Calculated properties

Sn₂S₃ (space group P2₁/m, monoclinic) by rVV10 => mean atomic volume 25 Å3/atom [experimental value: Sn2S3 (Pnma): volume = 23.28 Å³/atom (diffraction)]
La₅As₄Bi (space group I4/mmm, tetragonal) by r²SCAN+SOC => density of states within about 0.2 eV of the Fermi energy 0.073 states/eV per atom
AuAsTe (001) surface (space group C2/m, monoclinic), 19.7 Å slab by DFT (LDA) => density of states within about 0.2 eV of the Fermi energy 0.247 states/eV per atom
BaCoNiP2 (space group I-4m2), (100) surface, 3.8 Å film by DFT-r2SCAN => nearest-neighbor distance averaged over all atoms 2.292 Å, height difference between the highest and lowest nuclei in the film 3.481 Å, shortest interatomic distance 2.087 Å